Computed values

MnBr2 (manganous bromide) (P-3m1, trigonal)
functional: r2SCAN+U+rVV10
volume: 26.9 Å³ per atom

Sn2SiTe6 (P-31m, trigonal)
functional: r2SCAN+rVV10
volume: 31.4 Å³ per atom

tin vanadium oxide Sn2VO4 (P4_2/mbc, tetragonal)
functional: r2SCAN
volume: 14.9 Å³ per atom

Y2Be2[B2O6(OH)](OH)3 (P2_1, monoclinic)
functional: r2SCAN
volume: 8.1 Å³ per atom

MgSi2Se5 (Pmma, orthorhombic)
functional: r2SCAN+rVV10
volume: 24.9 Å³ per atom

BaTaO3 (Pm-3m)
functional: PBEsol
volume: 13.5 Å³ per atom

lutetium ruthenium oxide Lu2RuO6 (I4/mmm, tetragonal)
functional: r2SCAN
volume: 12.4 Å³ per atom

Ni-Cu-Ag compound NiCuAg3 (P4/nmm, tetragonal)
functional: r2SCAN
volume: 14.8 Å³ per atom

MgGa2GeO6 (Imma)
functional: r2SCAN
volume: 10.3 Å³ per atom

yttrium iron germanide YFe2Ge2 (I4/mmm, tetragonal)
functional: PBEsol
volume: 15.6 Å³ per atom

LiCuVO4 (lithium copper vanadate) (Imma, orthorhombic)
functional: r2SCAN+U
volume: 10.1 Å³ per atom
measured: volume 10.29 Å³/atom (diffraction)

barium zinc oxide BaZn4O5 (Pmn2_1, orthorhombic)
functional: r2SCAN
volume: 13.6 Å³ per atom